DFT results

1. Pd4GeSi in P-6m2, at 2.5 GPa: SCAN DOS within ~0.2 eV of EF 0.423 states/eV per atom
2. TaMoCo2 in Cmmm: GGA-PBE (remark: doubtful: the k-mesh, or the interpolation on it, may be too coarse) DOS within ~0.2 eV of EF 0.975 states/eV per atom, mean Fermi speed 3.766 10⁵ m/s
3. 14H-SiC, -2.4% (0001) biaxial strain: GLLB-SC calculated minimum vertical band gap 4.062 eV [experiment: unstrained SiC (3C, F-43m): smallest direct gap = 6.0 eV (298 K)]
4. rock-salt AlAs in Fm-3m: GGA-PBEsol DOS within ~0.2 eV of EF 0.395 states/eV per atom, mean Fermi speed 7.545 10⁵ m/s, relative energy vs. the wurtzite polymorph 193.9 meV per atom
5. Cu2InAlO4 in C2/m, -0.8% uniaxial strain along [010]: LDA me* 0.53 m₀
6. trigonal GaAlPSb in P3m1, no. 156: MACE-MPA-0 (machine-learned potential) volume 25.4 Å³/atom
7. B2 NiAl: SevenNet-0 (machine-learned potential) isotropic shear modulus μ (Hill approximation) 35.28 GPa, E_Hill 99.07 GPa, isotropic Poisson ratio (VRH) 0.404, polycrystalline longitudinal sound velocity 6.086 km/s, polycrystalline shear wave velocity 2.442 km/s, Debye characteristic temperature from elastic data 359.4 K [experiment: shear modulus = 71.5 GPa (polycrystal, 295 K), Young's modulus = 206 GPa (B2), Poisson's ratio = 0.31 (single crystal, aggregate average of measured single-crystal constants)]
8. monoclinic ordered Bi₂S₁.₅Te₁.₅ in Cm, no. 8: PBE+D3(BJ) shortest bond length from Bi to its first coordination sphere 2.762 Å, distance from bismuth to the furthest atom in its first coordination sphere 3.239 Å
9. orthorhombic Ti₃Pt₂CuAl₆ in Imm2, no. 44, +1% (010) biaxial strain: LDA distance from platinum to the furthest atom in its first coordination sphere 2.886 Å, ε⊥ (normal to the (010) plane) -0.921 %
10. monoclinic Ga₂Al₄As₃Sb₃ in Cm, no. 8, +1.5% (100) biaxial strain: PBE+D3(BJ) orientationally averaged effective hole mass (harmonic average) 0.139 m₀
11. cubic TaW₂Mo in F4̄3m, no. 216: r²SCAN volume 16.3 Å³/atom
12. cuprite Cu₂O: MACE-MPA-0 (machine-learned potential) isotropic shear modulus μ (Hill approximation) 8.61 GPa, E_Hill 25.20 GPa, single-crystal elastic constant C11 130.9 GPa, single-crystal elastic constant C12 107.3 GPa, single-crystal elastic constant C44 6.96 GPa, isotropic Poisson ratio (VRH) 0.464 [experiment: shear modulus = 10.35 GPa (cuprite), Young's modulus = 30.12 GPa (cuprite, 293 K), C11 = 116.5 GPa (pulse-echo), C12 = 105 GPa (cuprite, simple cubic, quoted earlier experiment), C44 = 13.6 GPa (cuprite, 293 K), Poisson's ratio = 0.453 (Cu2O type, 293 K, Hill average from single-crystal elastic constants, ultrasonic pulse)]
13. orthorhombic Lu₃GeN₃O₂ in Fmm2, no. 42: GGA-PBEsol volume 11.8 Å³/atom
14. NbV4GaSn2 in I4/mcm: GGA-PBE volume 16.4 Å³/atom
15. orthorhombic CoFe₂Pt₄Ni₅ in Pmm2, no. 25: LDA DOS within ~0.4 eV of EF 1.154 states/eV per atom, spin polarization near EF -49.60 %, largest on-site spin moment 2.849 μB
16. AlN in P63/mmc, +1.5% uniaxial strain along [11-20]: PBEsol+D3 volume 8.5 Å³/atom [experiment: unstrained AlN (P63mc): volume = 10.43 Å³/atom (diffraction)]
17. tetragonal K₂ZrMoO₆ in P4/mmm, no. 123: PET-OMat-S (machine-learned potential) single-crystal elastic constant C44 72.89 GPa, isotropic Poisson ratio (VRH) 0.229, polycrystalline longitudinal sound velocity 7.724 km/s, polycrystalline shear wave velocity 4.580 km/s, Debye characteristic temperature from elastic data 632.3 K
18. cubic Rb₂YAuCl₆ in Fm3̄m, no. 225: PET-MAD-S 1.6 (machine-learned potential) volume 30.5 Å³/atom
19. tetragonal ordered Ge₀.₂₅Si₀.₇₅ in P4̄m2, no. 115: GGA-PBE (remark: without LO-TO splitting) top zone-centre optical mode 478 cm^-1 [experiment: Ge0.25Si0.75 (diamond-type random alloy, Fd-3m): highest zone-centre phonon = 502 cm⁻¹ (film, 300 K, Raman scattering)]
20. Pb3TaPO8 in R3m: rev-vdW-DF2 volume 15.0 Å³/atom
21. trigonal ordered WS₀.₅Se₁.₅ in P3m1, no. 156, +1% strain applied along the [11̄00] axis: PBE+D3(BJ) volume 19.3 Å³/atom
22. orthorhombic ordered InP₀.₈As₀.₂ in Imm2, no. 44: GGA-PBE lowest ω_opt(Γ) (< 0 if imaginary) 48.81 cm^-1
23. monoclinic V₂Cr₂O₅F₇ in C2, no. 5: r²SCAN largest on-site spin moment 2.590 μB
24. hexagonal Ba₂Au₂CS in P6̄m2, no. 187, with the lattice vectors of Ba₂Ag₂CS: WC DOS within ~0.2 eV of EF 0.189 states/eV per atom
25. HfPt₃Se₈, ultrathin sheet: GGA-PBE ionization potential 5.43 eV
26. tetragonal MnFePd₆ in P4/mmm, no. 123, with the lattice vectors of MnFeNi₆: LDA magnetic moment per atom 0.96 Bohr magnetons per atom
27. tetragonal Sr₂HfTiO₆ in P4/mbm, no. 127: GGA-PBEsol formation energy from the elements -3.31 eV per atom
28. monoclinic PdNi₃Si₄ in Pm, no. 6, +2.25% (100) biaxial strain: GFN1-xTB (tight binding) (remark: doubtful: it relaxed to a cell whose proportions differ from the given one's by over 8%) volume 14.6 Å³/atom
29. cubic KAgGeF₆ in F4̄3m, no. 216: PET-MAD-S 1.6 (machine-learned potential) volume 16.5 Å³/atom
30. trigonal Na₈Ag₆Fe₂O₉ in P3̄, no. 147: PBE+U largest on-site spin moment 4.150 μB
31. rhombohedral ordered In₀.₇₅Ga₀.₂₅N in R3m, no. 160: GGA-PBEsol lattice constant a 3.439 Å, c 33.87 Å, ρ 6.751 g cm⁻³, avg. NN distance rNN 2.073 Å
32. tetragonal Sr₂TiSnO₆ in I4/m, no. 87: MACE-MPA-0 (machine-learned potential) volume 12.9 Å³/atom